DFT results

crystal & space group & system & method & remark & result & observed \\
\hline
graphite (C) & P63/mmc & - & r2SCAN+rVV10 & - & volume 8.7 A^3/atom & volume 8.82 Å³/atom (diffraction) \\
orthorhombic AlCuTi₂ & Cmmm & - & rSCAN & - & DOS near EF (about ±0.4 eV) 0.902 states/eV per atom & - \\
WMo3 & Immm & (010) surface, 4.4 Å film & GGA-PBE & - & workfunction 4.10 eV & - \\
monoclinic HfSSe & C2/m & two-dimensional (2D) nanosheet, thickness 1 layer & GGA-PBE & - & ionization potential 5.91 eV & - \\
tetragonal Li₄NH(110) surface & I4₁/a & 8.5 Å thick & PET-MAD-S 1.6 (machine-learned potential) & - & surface energy per unit area 0.91 J/m² & - \\
2H-TaS₂ & P6₃/mmc & neutral nitrogen interstitial defect (Nᵢ), supercell size: 24 atoms, chemical potential limit: S-rich & PET-OMAD-S (machine-learned potential) & doubtful: it includes the strain energy of another functional's geometry & defect formation enthalpy ΔHf 1.49 eV & - \\
HfPtS2Se2 & Pm & sheet, 2 layers & GLLB-SC & - & directionally averaged hole effective mass (harmonic mean) 0.377 m_e & - \\
monoclinic Pt₂SSe₂Te & Pm & tellurium-site bismuth (Bi_Te), 1/4 substitution & optB88-vdW & - & substitutional energy 0.31 eV & - \\
defect chalcopyrite Ga₂CdSe₄ & - & neutral selenium-site vacancy (V_Se), referenced to the elemental phases, 35 atoms per supercell, biaxial ε∥ = +3% in (001) & DFT-LDA & doubtful: it includes the strain energy of another functional's geometry & defect formation enthalpy ΔHf 2.56 eV & - \\
tetragonal InTe & I4/mcm & tellurium-site selenium (Se_Te), 1-in-16 doping, with +1% equibiaxial strain parallel to (001) & GGA-PBEsol & - & unit cell dimension a 8.416 Å; cell length c 6.969 Å; mean dopant-site bond length (CN = 2) 2.635 Å; relative change in mean atomic volume -0.417 % & - \\
orthorhombic NbYB₄ & Pmmm & neutral niobium-site vacancy (V_Nb), 24-atom host supercell, chemical potentials taken from the elemental phases & DFT-LDA & doubtful: it includes the strain energy of another functional's geometry & defect formation enthalpy ΔHf 5.55 eV & - \\
B2 AlCo(110) surface & - & 16.2 Å thick & WC & doubtful: it includes the strain energy of another functional's geometry & surface energy per unit area 2.37 J/m² & - \\
Cu₃Ni₂ & - & (001)-oriented film, approx. thickness: 12 Å, orientation: {110} (parent cubic basis) & GGA-PBEsol & doubtful & DOS near EF (about ±0.2 eV) 0.858 states/eV per atom & - \\
defect chalcopyrite Ga₂HgSe₄ & - & selenium-site sulfur (S_Se), 1/20 substitution & r²SCAN & - & unit cell dimension a 5.798 Å; cell length c 10.82 Å; mean dopant-site bond length (CN = 3) 2.400 Å; relative change in mean atomic volume -0.637 % & - \\
FeB-type TiSi & Pnma & (001) surface, 5.0 Å film & GGA-PBE & - & workfunction 4.08 eV & - \\
tetragonal AlGa₂P₃ & I4̄m2 & - & HSE06@PBE & - & computed Eg 2.26 eV & - \\
trigonal GaInNSb(112̄0) surface & P3m1 & 7.8 Å thick & PET-OMat-S (machine-learned potential) & - & surface energy per unit area 0.12 J/m² & - \\
3R-MoS₂ & - & two-dimensional (2D) nanosheet, 3 layers thick & PET-MAD-S 1.6+D3(BJ) (machine-learned potential) & - & cleaving energy 0.49 J/m² & - \\
cubic InN(110) surface & F4̄3m & 7.1 Å thick & PET-OMAD-S+D3(BJ) (machine-learned potential) & - & surface energy per unit area 1.80 J/m² & - \\
orthorhombic ZrHf₃C₂N₂ & Pmm2 & neutral hafnium-site vacancy (V_Hf) (site 3 of 3), 32-atom host supercell, chemical potentials taken from the elemental phases & r2SCAN+rVV10 & doubtful: it includes the strain energy of another functional's geometry & defect formation enthalpy ΔHf 4.84 eV & - \\
monoclinic CdPbI₄ & P2/m & - & DFT-LDA & - & computed Eg 1.89 eV & - \\
monoclinic PdNi₃SiGe₃ & Pm & - & GGA-PBEsol & - & ΔHf -0.43 eV per atom & - \\
rhombohedral BiTlS₂(112̄0) surface & R3̄m & 8.2 Å thick & PBE0@PBE & - & ionization potential 5.48 eV & - \\
BiSbSeTe₂ & - & neutral tellurium-site vacancy (V_Te) (next to 2 Bi and 1 Sb) in a sheet, cell size N_atoms = 20 & GGA-PBEsol & doubtful & conduction band minimum below the vacuum level 4.26 eV & - \\